First-principles data

CuNb2O6 (C2/m) by DFT-r2SCAN (remark: not the ground state) => largest on-site spin moment 0.699 μ_B
tetragonal Ca₂NiN₂ (I4/mmm, #139), +2.4% shear strain between [001] and [110] by HSEsol => largest on-site spin moment 1.234 μ_B
triclinic C₁₂H₃₆Cl₁₂O₆S₆Tc₃ (P-1, #2) by PBEsol+SOC => largest on-site spin moment 2.301 μ_B, max. abs. orbital moment on a single atom 0.037 μ_B
tetragonal Rb₂CrCl₂Br₂ (I4/mmm, #139), spins ferromagnetic by HSEsol => largest on-site spin moment 3.698 μ_B
rhombohedral Ca₂OsBiO₆ (R-3, #148), -1% biaxial strain in the (0001) plane by optB88-vdW => largest on-site spin moment 1.790 μ_B
monoclinic NpCuS₂ (P2₁/c, #14) by PBE0-1/3 => largest on-site spin moment 3.625 μ_B
MgVO2 (C2/m) by Hartree-Fock => largest on-site spin moment 2.753 μ_B
tetragonal La₂MnAlO₆ (P4/mmm, #123) by DFT-HSE06 => largest on-site spin moment 3.557 μ_B
PbMn2F6 (P-31m) by PBEsol+SOC => largest on-site spin moment 4.543 μ_B, max. abs. orbital moment on a single atom 0.007 μ_B
tetragonal Co₄Si (I4/m, #87), spins up-up-down by LDA (VWN) => largest on-site spin moment 0.000 μ_B
H4NiO2F2 (C2/m) by DFT-HSE06 => largest on-site spin moment 1.718 μ_B, 50th-percentile optical transition energy 16.83 eV
Cs2FeBrF6 (I4/mmm), spins alternating (001) planes by DFT-HSE06 => largest on-site spin moment 4.318 μ_B
PrSCl (P4/nmm), +2.4% shear strain between [110] and [001] by PBEsol+SOC => largest on-site spin moment 1.880 μ_B, max. abs. orbital moment on a single atom 1.521 μ_B
tetragonal potassium cobalt fluoride (P4/mmm, #123), -0.75% uniaxial strain along [001] by DFT-HSE06 (remark: doubtful: the run may have ended in a false, metastable or unconverged electronic or spin state) => largest on-site spin moment 2.769 μ_B; vs measured: unstrained KCoF3 (P4/mmm): ordered moment = 3.33 μB (powder, for Co, neutron diffraction)
Rb2AgHoF6 (I4/m) by CAM-B3LYP => largest on-site spin moment 3.927 μ_B
CdFe3O4 (R-3m) by HISS => largest on-site spin moment 3.519 μ_B
cubic TaCoSi (F-43m, #216), on the lattice of WCoSi by r2SCAN+rVV10 => largest on-site spin moment 0.000 μ_B
monoclinic BaV₃O₈ (P2₁/m, #11) by HLE16 => largest on-site spin moment 1.306 μ_B
cubic TaFe (Pm-3m, #221), spins tetrahedral by DFT-HSE06 => largest on-site spin moment 1.946 μ_B
plutonium tribromide, two-dimensional crystal by DFT (LDA) => largest on-site spin moment 4.844 μ_B
monoclinic K₄Co₇O₁₆ (P2₁, #4) by vdW-DF2 => largest on-site spin moment 2.508 μ_B
Ba2Co4Cu2As5 (I4/mmm) by DFT-PBE => largest on-site spin moment 0.000 μ_B
Cu2NiO2 (C2/c), spins up-up-down-down by DFT-HSE06 => largest on-site spin moment 1.646 μ_B
trigonal BaFeSO₆ (P312, #149) by M08-SO => largest on-site spin moment 2.351 μ_B
orthorhombic Sr₃MnN₃ (Cmcm, #63) by DFT-PBEsol => largest on-site spin moment 1.500 μ_B
orthorhombic AgFeSnSe₄ (Imma, #74), +2% biaxial strain in the (001) plane, other dimensions held by HSEsol => largest on-site spin moment 1.422 μ_B
tetragonal Gd₂MoO₆ (I-42m, #121) by DFT-r2SCAN => largest on-site spin moment 6.754 μ_B
monoclinic manganese(II) bromide (C2/m, #12) by DFT (LDA) => largest on-site spin moment 4.737 μ_B; vs measured: MnBr2 (CdI2 type, P-3m1): ordered moment = 5 μB (for Mn)
rhombohedral Fe₃N₈ (R-3m, #166), spins up-up-down by PBEsol+SOC => largest on-site spin moment 1.032 μ_B, max. abs. orbital moment on a single atom 0.050 μ_B, total energy with respect to the ferromagnetically initialised state 49.20 meV per Fe atom
trigonal Cd₂Mn₂SeTe₃ (P3m1, #156) by rSCAN => largest on-site spin moment 4.378 μ_B
NpBr3 (P63/m) by HSE03 => largest on-site spin moment 3.971 μ_B
tetragonal MnReIr₈ (P4/m, #83), spins parallel by DFT-r2SCAN => largest on-site spin moment 3.617 μ_B